| Compound | Space group | Case | Functional | Remark | Theoretical bandgap energy [eV] | measured |
|---|---|---|---|---|---|---|
| TiAl | P2₁/m | - | rev-vdW-DF2 | - | 0.0 | TiAl (P4/mmm): band gap 0 eV (metallic, no gap) |
| In₅GaP₂Bi₄ | C2 | on the lattice of In5GaAs2Bi4 | r2SCAN+SOC | - | 0.0 | - |
| Cs2PbI4 | C2/m | - | HSE06 | - | 3.2 | - |
| TaMo₅ | P2/m | +1% uniaxial strain along [100] | HSE06 | - | 0.0 | - |
| rhombohedral double perovskite Ba₂BiTaO₆ | - | at 20 GPa | DSH | - | 3.8 | Ba2BiTaO6 (R-3): band gap 3.2 eV (film, 40 nm, optical absorption) |
| In₄GaP₂Sb₃ | R3m | +2% biaxial strain in the (0001) plane, other dimensions held | HSE06 | - | 0.0 | - |
| La₂Y₃Ta₂O₁₂ | C2/m | - | HSE06 | doubtful: a missing or small moment may come from starting with too little spin, or none | 0.0 | - |
| cubic Ti₂C | - | - | WC | - | 0.0 | - |